{"formula": "defect chalcopyrite zinc indium selenide", "xc": "r2SCAN meta-GGA", "mean atomic volume [Å^3/atom]": 27.5, "measured": "volume = 26.60 Å³/atom (diffraction)"}
{"formula": "InGaSc2N4", "sg": "I-4", "case": "at 10 GPa", "xc": "PET-MAD-S 1.6 (machine-learned potential)", "mean atomic volume [Å^3/atom]": 13.1}
{"formula": "NiAs-type nickel bismuthide", "case": "-0.8% biaxial strain in the (11-20) plane", "xc": "MACE-MPA-0 (machine-learned potential)", "mean atomic volume [Å^3/atom]": 19.8}
{"formula": "MnFe₂Pd₄Pt₅", "sg": "Pmm2", "case": "-1% uniaxial strain along [010]", "xc": "CHGNet 0.3.0 (machine-learned potential)", "mean atomic volume [Å^3/atom]": 14.9}
{"formula": "WSiC2", "sg": "Pm", "case": "+1.5% uniaxial strain along [010]", "xc": "DFT (PBE)", "mean atomic volume [Å^3/atom]": 11.9}
{"formula": "ordered MoS₁.₅Se₀.₅", "sg": "Pmn2₁", "xc": "MACE-MPA-0+D3(BJ) (machine-learned potential)", "mean atomic volume [Å^3/atom]": 18.3}
{"formula": "Ga₂NP", "sg": "P3m1", "xc": "rev-vdW-DF2", "mean atomic volume [Å^3/atom]": 15.9}
{"formula": "BaSrZr2O6", "sg": "Amm2", "case": "-1.5% uniaxial strain along [010]", "xc": "rigid-ion Morse (force field)", "remark": "doubtful", "mean atomic volume [Å^3/atom]": 14.5}
{"formula": "KNaFeF4", "sg": "I4mm", "case": "at 12 GPa", "xc": "r2SCAN meta-GGA", "mean atomic volume [Å^3/atom]": 12.6}
{"formula": "Pt₂NiAg₂Cu₇", "sg": "Pmmm", "case": "at 4 GPa", "xc": "MACE-MPA-0 (machine-learned potential)", "mean atomic volume [Å^3/atom]": 13.2}
{"formula": "titanium dioxide (TiO₂)", "sg": "P4₂nm", "xc": "PBEsol+U", "mean atomic volume [Å^3/atom]": 10.6, "measured": "TiO2 (P42/mnm): volume = 10.41 Å³/atom (diffraction)"}
{"formula": "CoPt₂NiSi₄", "sg": "Pm", "xc": "SevenNet-l3i5 (machine-learned potential)", "mean atomic volume [Å^3/atom]": 13.6}
{"formula": "KLuS2", "sg": "R-3m", "xc": "DFT (PBEsol)", "mean atomic volume [Å^3/atom]": 24.0, "measured": "volume = 24.61 Å³/atom (301 K, diffraction)"}
{"formula": "In₄Sn₃Pb", "sg": "I4̄2m", "xc": "MACE-MPA-0 (machine-learned potential)", "mean atomic volume [Å^3/atom]": 28.8}
{"formula": "9R Li", "sg": "R-3m", "case": "+1% uniaxial strain along [0001]", "xc": "PET-MAD-S 1.6 (machine-learned potential)", "mean atomic volume [Å^3/atom]": 21.2, "measured": "unstrained Li (R-3m): volume = 21.06 Å³/atom (20 K, diffraction)"}
{"formula": "Rb₂Ca₂Cl₅Br", "sg": "Cmmm", "xc": "DFT (PBEsol)", "mean atomic volume [Å^3/atom]": 31.1}
{"formula": "MgZrCl3", "sg": "Cmcm", "xc": "DFT (PBE)", "remark": "doubtful: a missing or small moment may come from starting with too little spin, or none", "mean atomic volume [Å^3/atom]": 21.2}
{"formula": "Zr2TiMoN4", "sg": "I-4m2", "xc": "DFT (PBEsol)", "mean atomic volume [Å^3/atom]": 10.7}
{"formula": "TaWS₂Se₂", "sg": "P3m1", "xc": "rev-vdW-DF2", "mean atomic volume [Å^3/atom]": 19.9}
{"formula": "ordered Ge₀.₅Sn₀.₅C", "sg": "R3m", "case": "+0.8% uniaxial strain along [0001]", "xc": "DFT (PBE)", "mean atomic volume [Å^3/atom]": 14.9}
{"formula": "alpha′-CoFe", "xc": "SevenNet-l3i5 (machine-learned potential)", "mean atomic volume [Å^3/atom]": 11.5, "measured": "volume = 11.66 Å³/atom (diffraction)"}
{"formula": "InGaAsSb", "sg": "Pmm2", "case": "+0.8% biaxial strain in the (100) plane", "xc": "PET-OMat-S (machine-learned potential)", "mean atomic volume [Å^3/atom]": 30.2}
{"formula": "EuAl2GeSn", "sg": "Pnma", "xc": "PBE+U", "mean atomic volume [Å^3/atom]": 25.4}
{"formula": "Re₂S₄Cl₅", "sg": "P1", "xc": "rev-vdW-DF2", "mean atomic volume [Å^3/atom]": 25.6}
{"formula": "ordered WSe₁.₂₅Te₀.₇₅", "sg": "P3m1", "case": "-2.25% uniaxial strain along [1-100]", "xc": "PET-OMat-S+D3(BJ) (machine-learned potential)", "mean atomic volume [Å^3/atom]": 21.3}
{"formula": "ordered Si₁.₅Ge₀.₅C", "sg": "I4̄m2", "case": "-1.6% uniaxial strain along [110]", "xc": "DFT (PBEsol)", "mean atomic volume [Å^3/atom]": 13.0}
{"formula": "HfTiCSi", "sg": "R3m", "xc": "CHGNet 0.3.0 (machine-learned potential)", "mean atomic volume [Å^3/atom]": 14.5}
{"formula": "LiFeSb", "sg": "P4/nmm", "xc": "DFT (PBEsol)", "mean atomic volume [Å^3/atom]": 16.6}
{"formula": "Zr₂VCN₂", "sg": "P3̄m1", "xc": "DFT (PBE)", "remark": "doubtful", "mean atomic volume [Å^3/atom]": 11.3}
{"formula": "AuCuInBi", "sg": "P3m1", "xc": "PET-OMat-S (machine-learned potential)", "mean atomic volume [Å^3/atom]": 22.6}
{"formula": "Cs₂NaAlCl₆", "sg": "Fm3̄m", "xc": "DFT (PBEsol)", "mean atomic volume [Å^3/atom]": 26.6}
{"formula": "SnGe₂SiO₈", "sg": "Cmm2", "xc": "DFT (PBEsol)", "mean atomic volume [Å^3/atom]": 9.7}